Simulation summary

## ordered Ge0.25Si0.75O2 (space group Cmmm, No. 65), -1.6% (001) biaxial strain
DFT-LDA results
cell volume per atom: 7.9 Å³ per atom

## hcp Au (space group P63/mmc)
PBEsol+D3(BJ) results
cell volume per atom: 16.4 Å³ per atom
observed: volume 17.77 Å³/atom (diffraction)

## HgIn (space group P-6m2, No. 187)
CHGNet 0.3.0 (machine-learned potential) results
cell volume per atom: 27.4 Å³ per atom
observed: HgIn (R-3m): volume 24.25 Å³/atom (diffraction)

## Ca2BiNbO6 (space group P4/mmm, No. 123)
DFT (PBE) results
cell volume per atom: 15.1 Å³ per atom

## ordered In0.25Sc0.25Al0.5N (space group P3m1, No. 156), +2% (10-10) biaxial strain
r2SCAN meta-GGA results
cell volume per atom: 13.0 Å³ per atom

## PbTiO3 (space group Amm2)
CHGNet 0.3.0 (machine-learned potential) results
cell volume per atom: 13.0 Å³ per atom
observed: PbTiO3 (P4mm): volume 12.68 Å³/atom (298 K, diffraction)

## MgZn5O6 (space group P3m1, No. 156), [1-100] axis strained uniaxially by +1%
rigid-ion Morse (force field) results
cell volume per atom: 11.7 Å³ per atom

## Cs2CuAlCl6 (space group P4/mmm, No. 123)
PET-OMAD-S (machine-learned potential) results
cell volume per atom: 25.0 Å³ per atom

## Si7C (space group P-43m, No. 215), [001] axis strained uniaxially by +2%
DFT (PBE) results
cell volume per atom: 17.7 Å³ per atom

## Ga2Ta3 (space group P4/mbm, No. 127)
DFT-LDA results
cell volume per atom: 15.9 Å³ per atom

## ordered Si0.875Ge0.125 (space group P-43m, No. 215)
PET-MAD-S 1.6 (machine-learned potential) results
cell volume per atom: 20.5 Å³ per atom

## ilmenite-type zinc metasilicate
rigid-ion Morse (force field) results
cell volume per atom: 9.1 Å³ per atom
observed: ZnSiO3 (C2/c): volume 11.05 Å³/atom (diffraction)